rhombohedral lithium gallium selenide (LiGaSe2) (R3m) by PET-OMAD-S (machine-learned potential) => isotropic shear modulus μ (Hill approximation) 15.30 GPa, VRH-averaged elastic modulus E 40.15 GPa, polycrystalline Poisson's ratio ν (Hill average) 0.312, vL (polycrystal) 3.631 km/s, transverse wave speed cT in a polycrystalline solid 1.896 km/s, θD^el 222.4 K
2H-zinc sulfide, +1.5% (10-10) biaxial strain by PBEsol => electron band mass 0.17 m_0; vs experiment: unstrained ZnS (P63mc): electron mass = 0.28 m_e (experimental value quoted from Madelung's 1992 compilation)
monoclinic Sc4InAl3N8 (C2/m) by PBE => lowest optical-branch frequency at the BZ center (negative for an imaginary mode) 109.3 cm-1, mean electronic dielectric constant ε∞ 8.402
rhombohedral magnesium silicon phosphide (MgSiP2) (R-3m) by PBE => calculated density 2.834 g/cm^3, avg. NN distance rNN 2.498 Å, a-axis lattice constant 3.512 Å, c-axis lattice parameter 18.82 Å, mean P-site bond distance (CN = 6) 2.570 Å; vs experiment: MgSiP2 (chalcopyrite, I-42d): density = 2.29 g/cm³ (from lattice constants)
rhombohedral La5YO9 (R3) by PBE (remark: doubtful) => electron band mass 1.36 m_0
CdZnS2 (P3m1), +2.4% biaxial strain in the (10-10) plane, other dimensions held by PBE => electron band mass 0.13 m_0
InGaTe2 (P-6m2) by PBE0@PBE => calculated band gap Eg 1.2 eV
hexagonal cesium copper trichloride (CsCuCl3) (P63/mmc) by PBEsol => formation enthalpy -1.2 eV atom⁻¹